{"compound": "cubic Nb4Co8Al3Si", "space_group": "Pm-3m", "method": "r²SCAN", "average volume per atom [Å^3/atom]": 12.9}
{"compound": "orthorhombic Ir2Zn3Sn", "space_group": "Cmcm", "method": "r²SCAN", "average volume per atom [Å^3/atom]": 17.7}
{"compound": "monoclinic RhTe4", "space_group": "P2_1/c", "method": "r²SCAN", "average volume per atom [Å^3/atom]": 28.5}
{"compound": "AgMnInTe3", "space_group": "Cm", "method": "r²SCAN", "average volume per atom [Å^3/atom]": 33.2}
{"compound": "tetragonal KAgNi2F6", "space_group": "P4/mmm", "method": "r2SCAN+U", "average volume per atom [Å^3/atom]": 12.6}
{"compound": "monoclinic Ga2S3", "space_group": "Cc", "method": "PBE", "average volume per atom [Å^3/atom]": 22.9, "measured": "volume = 21.34 Å³/atom (294 K, diffraction)"}
{"compound": "rhombohedral SrCaO2", "space_group": "R-3m", "method": "r2SCAN+rVV10", "average volume per atom [Å^3/atom]": 15.3}
{"compound": "rhombohedral CsRb4AuAs2", "space_group": "R-3m", "method": "r2SCAN+rVV10", "average volume per atom [Å^3/atom]": 35.4}
{"compound": "Li4MnSn2O7", "space_group": "C2/c", "method": "r2SCAN+U", "average volume per atom [Å^3/atom]": 10.0}
{"compound": "LaB12", "space_group": "Fm-3m", "method": "PBE", "average volume per atom [Å^3/atom]": 8.5}
{"compound": "orthorhombic ErCr2B6", "space_group": "Immm", "method": "PBE", "average volume per atom [Å^3/atom]": 9.1}
{"compound": "LaY3Be2O8", "space_group": "P-1", "method": "r²SCAN", "average volume per atom [Å^3/atom]": 11.4}
{"compound": "tetragonal MgF2", "space_group": "I4/mmm", "method": "HSE06", "average volume per atom [Å^3/atom]": 18.9, "measured": "MgF2 (P42/mnm): volume = 10.87 Å³/atom (diffraction)"}
{"compound": "monoclinic V4Os2BeAl", "space_group": "Pm", "method": "r²SCAN", "average volume per atom [Å^3/atom]": 12.8}
{"compound": "hexagonal LuPt2", "space_group": "P6_3/mmc", "method": "PBE", "average volume per atom [Å^3/atom]": 18.4}
{"compound": "monoclinic NaTi2VO6", "space_group": "C2/m", "method": "r2SCAN+U", "average volume per atom [Å^3/atom]": 11.5}
{"compound": "orthorhombic Ge2ON2", "space_group": "Cmc2_1", "method": "r²SCAN", "average volume per atom [Å^3/atom]": 13.8, "measured": "volume = 13.68 Å³/atom (diffraction)"}
{"compound": "triclinic Li3Mn2Sb3O12", "space_group": "P1", "method": "r2SCAN+U", "average volume per atom [Å^3/atom]": 11.1}
{"compound": "triclinic Ba2Hg2O3I2", "space_group": "P-1", "method": "r²SCAN", "average volume per atom [Å^3/atom]": 27.8}
{"compound": "orthorhombic Sr2Pd2Cd", "space_group": "Immm", "method": "r²SCAN", "average volume per atom [Å^3/atom]": 25.4}
{"compound": "triclinic NbVO3(OH)", "space_group": "P1", "method": "r2SCAN+rVV10", "average volume per atom [Å^3/atom]": 9.9}
{"compound": "monoclinic Na2AgHgF6", "space_group": "P2_1/c", "method": "r²SCAN", "average volume per atom [Å^3/atom]": 14.6}
{"compound": "orthorhombic YTe", "space_group": "Cmcm", "method": "PBE", "average volume per atom [Å^3/atom]": 33.8, "measured": "YTe (Fm-3m): volume = 28.30 Å³/atom (diffraction)"}
{"compound": "hexagonal VNiB", "space_group": "P-62m", "method": "r²SCAN", "average volume per atom [Å^3/atom]": 9.4}